{"compound": "ZrHfO4", "space_group": "I-4m2", "system": "(100) surface, 4.0 Å film", "method": "DFT-PBEsol", "electron affinity [eV]": 2.95}
{"compound": "LaPd2Sb2", "space_group": "P4/nmm, No. 129", "system": "potassium-for-lanthanum substitution, 1 in 6", "method": "PET-MAD-S 1.6 (machine-learned potential)", "substitution energy [eV]": 2.00}
{"compound": "SrHF", "space_group": "I-4m2, No. 119", "system": "under +0.75% of biaxial strain in the (001) plane", "method": "DFT-PBEsol", "lattice constant a [Å]": 4.112, "lattice constant c [Å]": 5.729}
{"compound": "ordered W0.5Mo0.5", "space_group": "Cmmm, No. 65", "system": "(010) facet, 13.5 Å film", "method": "DFT-PBE", "density of states within about 0.2 eV of the Fermi level [states/eV per atom]": 0.703}
{"compound": "α-Zr", "space_group": "P63/mmc, No. 194", "system": "(11-20) facet, 4.8 Å film", "method": "DFT (LDA)", "work function [eV]": 3.51, "measured": "Zr (P63/mmc): work function = 4.12 eV (thermionic emission)"}
{"compound": "Pt2Si3", "space_group": "P63/mmc, No. 194", "system": "neutral silicon on the platinum site, 40-atom cell, Pt-rich", "method": "LAK", "remark": "doubtful: it includes the strain energy of another functional's geometry", "formation energy [eV]": 3.28}
{"compound": "GeSiO4", "space_group": "C2221", "system": "(110) surface, 5.1 Å film", "method": "DFT-PBE", "electron affinity [eV]": 4.24}
{"compound": "cubic AlN", "space_group": "F-43m, No. 216", "system": "oxygen-for-nitrogen substitution, 1 in 27", "method": "DFT-PBEsol", "remark": "doubtful", "net spin moment of the cell [μB]": 0.330, "largest spin moment on one atom [μB]": 0.001}
{"compound": "GaAlAs2", "space_group": "P3m1", "system": "(11-20) surface, 10.0 Å film", "method": "DFT-PBEsol", "ionization energy [eV]": 5.30}
{"compound": "Ni2SiGe", "space_group": "Pmc21", "method": "DFT-PBE", "lattice constant a [Å]": 3.450, "lattice constant b [Å]": 5.733, "lattice constant c [Å]": 5.251, "density [g/cm³]": 6.974, "mean distance to the nearest neighbour [Å]": 2.318, "shortest distance between two atoms [Å]": 2.290}
{"compound": "CaIrO3", "space_group": "Cmcm, No. 63", "method": "DFT-PBE", "density of states within about 0.4 eV of the Fermi level [states/eV per atom]": 0.478, "spin polarisation near the Fermi level [%]": -15.34, "largest spin moment on one atom [μB]": 0.405}
{"compound": "C1b MnPtSb", "method": "PET-OMat-S (machine-learned potential)", "volume [Å³/atom]": 20.1, "measured": "volume = 19.96 Å³/atom (diffraction)"}